First-principles data

Within Boltzmann equation in PET-MAD, on a structure that the potential relaxed and DFT didn't, Al2 Ge1 Te1 (I-42d) (temperature: 300) is found to have a mean lattice thermal conductivity at 300 K by the Boltzmann equation in a learned potential of 26.15 W/(m K), a lattice thermal conductivity in its best direction at 300 K by the Boltzmann equation in a learned potential of 26.81 W/(m K), a lattice thermal conductivity in its worst direction at 300 K by the Boltzmann equation in a learned potential of 24.81 W/(m K), a ratio of the best direction's lattice thermal conductivity to the worst's at 300 K by the Boltzmann equation in a learned potential of 1.08, a mean lattice thermal conductivity with one isotope of each element at 300 K by the Boltzmann equation in a learned potential of 27.65 W/(m K) and a mean width of the phonons, as a share of their frequency, at 300 K by the Boltzmann equation in a learned potential of 0.67 %.
InGa3N4 (P63mc) (temperature: 300) was studied in Boltzmann equation in PET-MAD, on a structure that the potential relaxed and DFT didn't, where its mean lattice thermal conductivity at 300 K by the Boltzmann equation in a learned potential equals 78.91 W/(m K), its lattice thermal conductivity in its best direction at 300 K by the Boltzmann equation in a learned potential equals 86.65 W/(m K), its lattice thermal conductivity in its worst direction at 300 K by the Boltzmann equation in a learned potential equals 75.05 W/(m K), its ratio of the best direction's lattice thermal conductivity to the worst's at 300 K by the Boltzmann equation in a learned potential equals 1.15, its mean lattice thermal conductivity with one isotope of each element at 300 K by the Boltzmann equation in a learned potential equals 86.83 W/(m K) and its mean width of the phonons, as a share of their frequency, at 300 K by the Boltzmann equation in a learned potential equals 0.30 %. In experiments on In0.25Ga0.75N (alloy, P63mc), the thermal conductivity is 2.8 W/(m K) (film, 608 nm, 295 K, time-domain thermoreflectance).
Fe3 In1 O6 (Ia-3) (temperature: 300, grain: 50) was studied in Boltzmann equation in PET-OMat, on a structure that the potential relaxed and DFT didn't, where its mean lattice thermal conductivity at 300 K by the Boltzmann equation in a learned potential equals 6.45 W/(m K), its lattice thermal conductivity in its best direction at 300 K by the Boltzmann equation in a learned potential equals 6.45 W/(m K), its lattice thermal conductivity in its worst direction at 300 K by the Boltzmann equation in a learned potential equals 6.45 W/(m K), its ratio of the best direction's lattice thermal conductivity to the worst's at 300 K by the Boltzmann equation in a learned potential equals 1.00, its mean lattice thermal conductivity with one isotope of each element at 300 K by the Boltzmann equation in a learned potential equals 6.46 W/(m K) and its mean width of the phonons, as a share of their frequency, at 300 K by the Boltzmann equation in a learned potential equals 2.57 %.
Within Boltzmann equation in PET-MAD, on a structure that the potential relaxed and DFT didn't, Au1 Be1 Cu1 Si1 Te4 (I-4) (temperature: 300) is found to have a mean lattice thermal conductivity at 300 K by the Boltzmann equation in a learned potential of 0.76 W/(m K), a lattice thermal conductivity in its best direction at 300 K by the Boltzmann equation in a learned potential of 0.81 W/(m K), a lattice thermal conductivity in its worst direction at 300 K by the Boltzmann equation in a learned potential of 0.67 W/(m K), a ratio of the best direction's lattice thermal conductivity to the worst's at 300 K by the Boltzmann equation in a learned potential of 1.22, a mean lattice thermal conductivity with one isotope of each element at 300 K by the Boltzmann equation in a learned potential of 0.78 W/(m K) and a mean width of the phonons, as a share of their frequency, at 300 K by the Boltzmann equation in a learned potential of 4.96 %.
Within Boltzmann equation in PET-MAD, on a structure that the potential relaxed and DFT didn't, Al1 Cu1 S2 (P-4m2) (temperature: 300) is found to have a mean lattice thermal conductivity at 300 K by the Boltzmann equation in a learned potential of 8.53 W/(m K), a lattice thermal conductivity in its best direction at 300 K by the Boltzmann equation in a learned potential of 9.75 W/(m K), a lattice thermal conductivity in its worst direction at 300 K by the Boltzmann equation in a learned potential of 6.09 W/(m K), a ratio of the best direction's lattice thermal conductivity to the worst's at 300 K by the Boltzmann equation in a learned potential of 1.60, a mean lattice thermal conductivity with one isotope of each element at 300 K by the Boltzmann equation in a learned potential of 8.58 W/(m K) and a mean width of the phonons, as a share of their frequency, at 300 K by the Boltzmann equation in a learned potential of 3.09 %.
Within Boltzmann equation in PET-MAD, on a structure that the potential relaxed and DFT didn't, ThAsH (I41md) (temperature: 300) is found to have a mean lattice thermal conductivity at 300 K by the Boltzmann equation in a learned potential of 12.82 W/(m K), a lattice thermal conductivity in its best direction at 300 K by the Boltzmann equation in a learned potential of 13.87 W/(m K), a lattice thermal conductivity in its worst direction at 300 K by the Boltzmann equation in a learned potential of 10.70 W/(m K), a ratio of the best direction's lattice thermal conductivity to the worst's at 300 K by the Boltzmann equation in a learned potential of 1.30, a mean lattice thermal conductivity with one isotope of each element at 300 K by the Boltzmann equation in a learned potential of 12.83 W/(m K) and a mean width of the phonons, as a share of their frequency, at 300 K by the Boltzmann equation in a learned potential of 1.03 %.
Within Boltzmann equation in PET-MAD, on a structure that the potential relaxed and DFT didn't, As2 Ba1 Ga2 (P6_3/mmc) (temperature: 300) is found to have a mean lattice thermal conductivity at 300 K by the Boltzmann equation in a learned potential of 4.84 W/(m K), a lattice thermal conductivity in its best direction at 300 K by the Boltzmann equation in a learned potential of 5.21 W/(m K), a lattice thermal conductivity in its worst direction at 300 K by the Boltzmann equation in a learned potential of 4.10 W/(m K), a ratio of the best direction's lattice thermal conductivity to the worst's at 300 K by the Boltzmann equation in a learned potential of 1.27, a mean lattice thermal conductivity with one isotope of each element at 300 K by the Boltzmann equation in a learned potential of 4.89 W/(m K) and a mean width of the phonons, as a share of their frequency, at 300 K by the Boltzmann equation in a learned potential of 1.40 %.
Within Boltzmann equation in PET-MAD, on a structure that the potential relaxed and DFT didn't, O4 Pt2 Zr1 (I4_1/a) (temperature: 300, grain: 50) is found to have a mean lattice thermal conductivity at 300 K by the Boltzmann equation in a learned potential of 14.58 W/(m K), a lattice thermal conductivity in its best direction at 300 K by the Boltzmann equation in a learned potential of 15.95 W/(m K), a lattice thermal conductivity in its worst direction at 300 K by the Boltzmann equation in a learned potential of 11.82 W/(m K), a ratio of the best direction's lattice thermal conductivity to the worst's at 300 K by the Boltzmann equation in a learned potential of 1.35, a mean lattice thermal conductivity with one isotope of each element at 300 K by the Boltzmann equation in a learned potential of 14.70 W/(m K) and a mean width of the phonons, as a share of their frequency, at 300 K by the Boltzmann equation in a learned potential of 1.05 %.
O3 Pt1 Ra1 (Pnma) (temperature: 300) was studied in Boltzmann equation in PET-MAD, on a structure that the potential relaxed and DFT didn't, where its mean lattice thermal conductivity at 300 K by the Boltzmann equation in a learned potential equals 8.73 W/(m K), its lattice thermal conductivity in its best direction at 300 K by the Boltzmann equation in a learned potential equals 20.92 W/(m K), its lattice thermal conductivity in its worst direction at 300 K by the Boltzmann equation in a learned potential equals 2.60 W/(m K), its ratio of the best direction's lattice thermal conductivity to the worst's at 300 K by the Boltzmann equation in a learned potential equals 8.05, its mean lattice thermal conductivity with one isotope of each element at 300 K by the Boltzmann equation in a learned potential equals 8.94 W/(m K) and its mean width of the phonons, as a share of their frequency, at 300 K by the Boltzmann equation in a learned potential equals 1.44 %.
Within Boltzmann equation in PET-MAD, on a structure that the potential relaxed and DFT didn't, Al2 Se1 Sn1 (I-42d) (temperature: 300) is found to have a mean lattice thermal conductivity at 300 K by the Boltzmann equation in a learned potential of 8.53 W/(m K), a lattice thermal conductivity in its best direction at 300 K by the Boltzmann equation in a learned potential of 8.95 W/(m K), a lattice thermal conductivity in its worst direction at 300 K by the Boltzmann equation in a learned potential of 7.69 W/(m K), a ratio of the best direction's lattice thermal conductivity to the worst's at 300 K by the Boltzmann equation in a learned potential of 1.16, a mean lattice thermal conductivity with one isotope of each element at 300 K by the Boltzmann equation in a learned potential of 8.78 W/(m K) and a mean width of the phonons, as a share of their frequency, at 300 K by the Boltzmann equation in a learned potential of 1.06 %.
Within Boltzmann equation in PET-MAD, on a structure that the potential relaxed and DFT didn't, Al1 Ca1 N1 O1 (P3m1) (temperature: 300) is found to have a mean lattice thermal conductivity at 300 K by the Boltzmann equation in a learned potential of 30.71 W/(m K), a lattice thermal conductivity in its best direction at 300 K by the Boltzmann equation in a learned potential of 31.66 W/(m K), a lattice thermal conductivity in its worst direction at 300 K by the Boltzmann equation in a learned potential of 28.79 W/(m K), a ratio of the best direction's lattice thermal conductivity to the worst's at 300 K by the Boltzmann equation in a learned potential of 1.10, a mean lattice thermal conductivity with one isotope of each element at 300 K by the Boltzmann equation in a learned potential of 31.20 W/(m K) and a mean width of the phonons, as a share of their frequency, at 300 K by the Boltzmann equation in a learned potential of 0.90 %.
Ag4 Bi2 O5 (Pnna) (temperature: 300) was studied in Boltzmann equation in PET-MAD, on a structure that the potential relaxed and DFT didn't, where its mean lattice thermal conductivity at 300 K by the Boltzmann equation in a learned potential equals 0.84 W/(m K), its lattice thermal conductivity in its best direction at 300 K by the Boltzmann equation in a learned potential equals 1.13 W/(m K), its lattice thermal conductivity in its worst direction at 300 K by the Boltzmann equation in a learned potential equals 0.67 W/(m K), its ratio of the best direction's lattice thermal conductivity to the worst's at 300 K by the Boltzmann equation in a learned potential equals 1.68, its mean lattice thermal conductivity with one isotope of each element at 300 K by the Boltzmann equation in a learned potential equals 0.84 W/(m K) and its mean width of the phonons, as a share of their frequency, at 300 K by the Boltzmann equation in a learned potential equals 4.99 %.
Within Boltzmann equation in PET-OMat, on a structure that the potential relaxed and DFT didn't, F2 V1 (Pa-3) (temperature: 300) (remark: without scattering by spins) is found to have a mean lattice thermal conductivity at 300 K by the Boltzmann equation in a learned potential of 13.29 W/(m K), a lattice thermal conductivity in its best direction at 300 K by the Boltzmann equation in a learned potential of 13.29 W/(m K), a lattice thermal conductivity in its worst direction at 300 K by the Boltzmann equation in a learned potential of 13.29 W/(m K), a ratio of the best direction's lattice thermal conductivity to the worst's at 300 K by the Boltzmann equation in a learned potential of 1.00, a mean lattice thermal conductivity with one isotope of each element at 300 K by the Boltzmann equation in a learned potential of 13.29 W/(m K) and a lattice thermal conductivity along a at 300 K by the Boltzmann equation in a learned potential of 13.29 W/(m K).
Within Boltzmann equation in PET-MAD, on a structure that the potential relaxed and DFT didn't, LaCuO2 (R-3m) (temperature: 300, grain: 50) is found to have a mean lattice thermal conductivity at 300 K by the Boltzmann equation in a learned potential of 14.52 W/(m K), a lattice thermal conductivity in its best direction at 300 K by the Boltzmann equation in a learned potential of 15.14 W/(m K), a lattice thermal conductivity in its worst direction at 300 K by the Boltzmann equation in a learned potential of 14.20 W/(m K), a ratio of the best direction's lattice thermal conductivity to the worst's at 300 K by the Boltzmann equation in a learned potential of 1.07, a mean lattice thermal conductivity with one isotope of each element at 300 K by the Boltzmann equation in a learned potential of 14.57 W/(m K) and a mean width of the phonons, as a share of their frequency, at 300 K by the Boltzmann equation in a learned potential of 2.63 %.
Within Boltzmann equation in PET-MAD, on a structure that the potential relaxed and DFT didn't, Al1 Ga1 Os3 Si3 (P-1) (temperature: 300) is found to have a mean lattice thermal conductivity at 300 K by the Boltzmann equation in a learned potential of 8.81 W/(m K), a lattice thermal conductivity in its best direction at 300 K by the Boltzmann equation in a learned potential of 9.47 W/(m K), a lattice thermal conductivity in its worst direction at 300 K by the Boltzmann equation in a learned potential of 8.08 W/(m K), a ratio of the best direction's lattice thermal conductivity to the worst's at 300 K by the Boltzmann equation in a learned potential of 1.17, a mean lattice thermal conductivity with one isotope of each element at 300 K by the Boltzmann equation in a learned potential of 8.88 W/(m K) and a mean width of the phonons, as a share of their frequency, at 300 K by the Boltzmann equation in a learned potential of 1.07 %.
Within Boltzmann equation in PET-MAD, on a structure that the potential relaxed and DFT didn't, Cs2Zn3Se4 (Ibam) (temperature: 300) is found to have a mean lattice thermal conductivity at 300 K by the Boltzmann equation in a learned potential of 0.91 W/(m K), a lattice thermal conductivity in its best direction at 300 K by the Boltzmann equation in a learned potential of 1.07 W/(m K), a lattice thermal conductivity in its worst direction at 300 K by the Boltzmann equation in a learned potential of 0.65 W/(m K), a ratio of the best direction's lattice thermal conductivity to the worst's at 300 K by the Boltzmann equation in a learned potential of 1.64, a mean lattice thermal conductivity with one isotope of each element at 300 K by the Boltzmann equation in a learned potential of 0.92 W/(m K) and a mean width of the phonons, as a share of their frequency, at 300 K by the Boltzmann equation in a learned potential of 2.98 %.
Within Boltzmann equation in PET-OMat, on a structure that the potential relaxed and DFT didn't, Al1 K1 Nd2 O5 (I4/mcm) (temperature: 300) is found to have a mean lattice thermal conductivity at 300 K by the Boltzmann equation in a learned potential of 2.69 W/(m K), a lattice thermal conductivity in its best direction at 300 K by the Boltzmann equation in a learned potential of 3.19 W/(m K), a lattice thermal conductivity in its worst direction at 300 K by the Boltzmann equation in a learned potential of 2.45 W/(m K), a ratio of the best direction's lattice thermal conductivity to the worst's at 300 K by the Boltzmann equation in a learned potential of 1.30, a mean lattice thermal conductivity with one isotope of each element at 300 K by the Boltzmann equation in a learned potential of 2.71 W/(m K) and a mean width of the phonons, as a share of their frequency, at 300 K by the Boltzmann equation in a learned potential of 2.89 %.
Within Boltzmann equation in PET-MAD, on a structure that the potential relaxed and DFT didn't, ordered MgSe0.5S0.5 (P-4m2) (temperature: 300) is found to have a mean lattice thermal conductivity at 300 K by the Boltzmann equation in a learned potential of 21.51 W/(m K), a lattice thermal conductivity in its best direction at 300 K by the Boltzmann equation in a learned potential of 23.22 W/(m K), a lattice thermal conductivity in its worst direction at 300 K by the Boltzmann equation in a learned potential of 18.09 W/(m K), a ratio of the best direction's lattice thermal conductivity to the worst's at 300 K by the Boltzmann equation in a learned potential of 1.28, a mean lattice thermal conductivity with one isotope of each element at 300 K by the Boltzmann equation in a learned potential of 23.14 W/(m K) and a mean width of the phonons, as a share of their frequency, at 300 K by the Boltzmann equation in a learned potential of 0.65 %.
O3 Rh1 Y1 (Cmcm) (temperature: 300) was studied in Boltzmann equation in PET-MAD, on a structure that the potential relaxed and DFT didn't, where its mean lattice thermal conductivity at 300 K by the Boltzmann equation in a learned potential equals 24.06 W/(m K), its lattice thermal conductivity in its best direction at 300 K by the Boltzmann equation in a learned potential equals 31.15 W/(m K), its lattice thermal conductivity in its worst direction at 300 K by the Boltzmann equation in a learned potential equals 17.33 W/(m K), its ratio of the best direction's lattice thermal conductivity to the worst's at 300 K by the Boltzmann equation in a learned potential equals 1.80, its mean lattice thermal conductivity with one isotope of each element at 300 K by the Boltzmann equation in a learned potential equals 24.10 W/(m K) and its mean width of the phonons, as a share of their frequency, at 300 K by the Boltzmann equation in a learned potential equals 0.82 %.
Al1 Ga1 O3 (R-3) (temperature: 300) was studied in Boltzmann equation in PET-MAD, on a structure that the potential relaxed and DFT didn't, where its mean lattice thermal conductivity at 300 K by the Boltzmann equation in a learned potential equals 15.16 W/(m K), its lattice thermal conductivity in its best direction at 300 K by the Boltzmann equation in a learned potential equals 16.75 W/(m K), its lattice thermal conductivity in its worst direction at 300 K by the Boltzmann equation in a learned potential equals 14.37 W/(m K), its ratio of the best direction's lattice thermal conductivity to the worst's at 300 K by the Boltzmann equation in a learned potential equals 1.17, its mean lattice thermal conductivity with one isotope of each element at 300 K by the Boltzmann equation in a learned potential equals 15.28 W/(m K) and its mean width of the phonons, as a share of their frequency, at 300 K by the Boltzmann equation in a learned potential equals 1.34 %.
Within Boltzmann equation in PET-MAD, on a structure that the potential relaxed and DFT didn't, SrThAs2 (Fd-3m) (temperature: 300, grain: 50) is found to have a mean lattice thermal conductivity at 300 K by the Boltzmann equation in a learned potential of 3.59 W/(m K), a lattice thermal conductivity in its best direction at 300 K by the Boltzmann equation in a learned potential of 3.59 W/(m K), a lattice thermal conductivity in its worst direction at 300 K by the Boltzmann equation in a learned potential of 3.59 W/(m K), a ratio of the best direction's lattice thermal conductivity to the worst's at 300 K by the Boltzmann equation in a learned potential of 1.00, a mean lattice thermal conductivity with one isotope of each element at 300 K by the Boltzmann equation in a learned potential of 3.61 W/(m K) and a mean width of the phonons, as a share of their frequency, at 300 K by the Boltzmann equation in a learned potential of 0.70 %.
Ag1 Cu3 Na2 O6 (C2/m) (temperature: 300) was studied in Boltzmann equation in PET-MAD, on a structure that the potential relaxed and DFT didn't, where its mean lattice thermal conductivity at 300 K by the Boltzmann equation in a learned potential equals 10.31 W/(m K), its lattice thermal conductivity in its best direction at 300 K by the Boltzmann equation in a learned potential equals 25.57 W/(m K), its lattice thermal conductivity in its worst direction at 300 K by the Boltzmann equation in a learned potential equals 2.50 W/(m K), its ratio of the best direction's lattice thermal conductivity to the worst's at 300 K by the Boltzmann equation in a learned potential equals 10.22, its mean lattice thermal conductivity with one isotope of each element at 300 K by the Boltzmann equation in a learned potential equals 10.39 W/(m K) and its mean width of the phonons, as a share of their frequency, at 300 K by the Boltzmann equation in a learned potential equals 2.30 %.
Gd2 Ge2 O7 (Fd-3m) (temperature: 300) was studied in Boltzmann equation in PET-OMat, on a structure that the potential relaxed and DFT didn't (remark: without scattering by spins), where its mean lattice thermal conductivity at 300 K by the Boltzmann equation in a learned potential equals 4.22 W/(m K), its lattice thermal conductivity in its best direction at 300 K by the Boltzmann equation in a learned potential equals 4.22 W/(m K), its lattice thermal conductivity in its worst direction at 300 K by the Boltzmann equation in a learned potential equals 4.22 W/(m K), its ratio of the best direction's lattice thermal conductivity to the worst's at 300 K by the Boltzmann equation in a learned potential equals 1.00, its mean lattice thermal conductivity with one isotope of each element at 300 K by the Boltzmann equation in a learned potential equals 4.27 W/(m K) and its lattice thermal conductivity along a at 300 K by the Boltzmann equation in a learned potential equals 4.22 W/(m K).
Ca1 Li1 N1 (Pna2_1) (temperature: 300) was studied in Boltzmann equation in PET-MAD, on a structure that the potential relaxed and DFT didn't, where its mean lattice thermal conductivity at 300 K by the Boltzmann equation in a learned potential equals 2.28 W/(m K), its lattice thermal conductivity in its best direction at 300 K by the Boltzmann equation in a learned potential equals 2.73 W/(m K), its lattice thermal conductivity in its worst direction at 300 K by the Boltzmann equation in a learned potential equals 1.84 W/(m K), its ratio of the best direction's lattice thermal conductivity to the worst's at 300 K by the Boltzmann equation in a learned potential equals 1.48, its mean lattice thermal conductivity with one isotope of each element at 300 K by the Boltzmann equation in a learned potential equals 2.29 W/(m K) and its mean width of the phonons, as a share of their frequency, at 300 K by the Boltzmann equation in a learned potential equals 3.92 %.
Within Boltzmann equation in PET-MAD, on a structure that the potential relaxed and DFT didn't, In2 O6 Te1 (P4_2/mnm) (temperature: 300) is found to have a mean lattice thermal conductivity at 300 K by the Boltzmann equation in a learned potential of 18.57 W/(m K), a lattice thermal conductivity in its best direction at 300 K by the Boltzmann equation in a learned potential of 18.58 W/(m K), a lattice thermal conductivity in its worst direction at 300 K by the Boltzmann equation in a learned potential of 18.54 W/(m K), a ratio of the best direction's lattice thermal conductivity to the worst's at 300 K by the Boltzmann equation in a learned potential of 1.00, a mean lattice thermal conductivity with one isotope of each element at 300 K by the Boltzmann equation in a learned potential of 18.71 W/(m K) and a mean width of the phonons, as a share of their frequency, at 300 K by the Boltzmann equation in a learned potential of 1.08 %.
Cd1 Cs1 Ga1 Te3 (C2/c) (temperature: 300) was studied in Boltzmann equation in PET-MAD, on a structure that the potential relaxed and DFT didn't, where its mean lattice thermal conductivity at 300 K by the Boltzmann equation in a learned potential equals 0.48 W/(m K), its lattice thermal conductivity in its best direction at 300 K by the Boltzmann equation in a learned potential equals 0.59 W/(m K), its lattice thermal conductivity in its worst direction at 300 K by the Boltzmann equation in a learned potential equals 0.28 W/(m K), its ratio of the best direction's lattice thermal conductivity to the worst's at 300 K by the Boltzmann equation in a learned potential equals 2.09, its mean lattice thermal conductivity with one isotope of each element at 300 K by the Boltzmann equation in a learned potential equals 0.49 W/(m K) and its mean width of the phonons, as a share of their frequency, at 300 K by the Boltzmann equation in a learned potential equals 3.14 %.
Within Boltzmann equation in PET-MAD, on a structure that the potential relaxed and DFT didn't, Mg1 O6 V2 (C2/m) (temperature: 300) is found to have a mean lattice thermal conductivity at 300 K by the Boltzmann equation in a learned potential of 4.49 W/(m K), a lattice thermal conductivity in its best direction at 300 K by the Boltzmann equation in a learned potential of 6.10 W/(m K), a lattice thermal conductivity in its worst direction at 300 K by the Boltzmann equation in a learned potential of 3.12 W/(m K), a ratio of the best direction's lattice thermal conductivity to the worst's at 300 K by the Boltzmann equation in a learned potential of 1.96, a mean lattice thermal conductivity with one isotope of each element at 300 K by the Boltzmann equation in a learned potential of 4.50 W/(m K) and a mean width of the phonons, as a share of their frequency, at 300 K by the Boltzmann equation in a learned potential of 3.83 %.
Within Boltzmann equation in PET-OMat, on a structure that the potential relaxed and DFT didn't, AgCu3FeTiTa2O12 (P-1) (temperature: 300) is found to have a mean lattice thermal conductivity at 300 K by the Boltzmann equation in a learned potential of 3.70 W/(m K), a lattice thermal conductivity in its best direction at 300 K by the Boltzmann equation in a learned potential of 4.03 W/(m K), a lattice thermal conductivity in its worst direction at 300 K by the Boltzmann equation in a learned potential of 3.38 W/(m K), a ratio of the best direction's lattice thermal conductivity to the worst's at 300 K by the Boltzmann equation in a learned potential of 1.19, a mean lattice thermal conductivity with one isotope of each element at 300 K by the Boltzmann equation in a learned potential of 3.73 W/(m K) and a mean width of the phonons, as a share of their frequency, at 300 K by the Boltzmann equation in a learned potential of 3.01 %.
Hg1 In2 Te4 (I-4) (temperature: 300) was studied in Boltzmann equation in PET-MAD, on a structure that the potential relaxed and DFT didn't, where its mean lattice thermal conductivity at 300 K by the Boltzmann equation in a learned potential equals 1.64 W/(m K), its lattice thermal conductivity in its best direction at 300 K by the Boltzmann equation in a learned potential equals 1.66 W/(m K), its lattice thermal conductivity in its worst direction at 300 K by the Boltzmann equation in a learned potential equals 1.62 W/(m K), its ratio of the best direction's lattice thermal conductivity to the worst's at 300 K by the Boltzmann equation in a learned potential equals 1.02, its mean lattice thermal conductivity with one isotope of each element at 300 K by the Boltzmann equation in a learned potential equals 1.65 W/(m K) and its mean width of the phonons, as a share of their frequency, at 300 K by the Boltzmann equation in a learned potential equals 1.50 %.
F5 Fe1 Mg1 (Amm2) (temperature: 300) was studied in Boltzmann equation in PET-OMat, on a structure that the potential relaxed and DFT didn't, where its mean lattice thermal conductivity at 300 K by the Boltzmann equation in a learned potential equals 3.18 W/(m K), its lattice thermal conductivity in its best direction at 300 K by the Boltzmann equation in a learned potential equals 5.62 W/(m K), its lattice thermal conductivity in its worst direction at 300 K by the Boltzmann equation in a learned potential equals 1.37 W/(m K), its ratio of the best direction's lattice thermal conductivity to the worst's at 300 K by the Boltzmann equation in a learned potential equals 4.09, its mean lattice thermal conductivity with one isotope of each element at 300 K by the Boltzmann equation in a learned potential equals 3.18 W/(m K) and its mean width of the phonons, as a share of their frequency, at 300 K by the Boltzmann equation in a learned potential equals 7.79 %.
Y2CTe (Fd-3m) (temperature: 300) was studied in Boltzmann equation in PET-MAD, on a structure that the potential relaxed and DFT didn't, where its mean lattice thermal conductivity at 300 K by the Boltzmann equation in a learned potential equals 2.18 W/(m K), its lattice thermal conductivity in its best direction at 300 K by the Boltzmann equation in a learned potential equals 2.18 W/(m K), its lattice thermal conductivity in its worst direction at 300 K by the Boltzmann equation in a learned potential equals 2.18 W/(m K), its ratio of the best direction's lattice thermal conductivity to the worst's at 300 K by the Boltzmann equation in a learned potential equals 1.00, its mean lattice thermal conductivity with one isotope of each element at 300 K by the Boltzmann equation in a learned potential equals 2.18 W/(m K) and its mean width of the phonons, as a share of their frequency, at 300 K by the Boltzmann equation in a learned potential equals 3.71 %.
ordered Ge0.5Si0.5 (P-3m1) (temperature: 300) was studied in Boltzmann equation in PET-MAD, on a structure that the potential relaxed and DFT didn't, where its mean lattice thermal conductivity at 300 K by the Boltzmann equation in a learned potential equals 38.59 W/(m K), its lattice thermal conductivity in its best direction at 300 K by the Boltzmann equation in a learned potential equals 47.39 W/(m K), its lattice thermal conductivity in its worst direction at 300 K by the Boltzmann equation in a learned potential equals 21.00 W/(m K), its ratio of the best direction's lattice thermal conductivity to the worst's at 300 K by the Boltzmann equation in a learned potential equals 2.26, its mean lattice thermal conductivity with one isotope of each element at 300 K by the Boltzmann equation in a learned potential equals 42.29 W/(m K) and its mean width of the phonons, as a share of their frequency, at 300 K by the Boltzmann equation in a learned potential equals 0.36 %.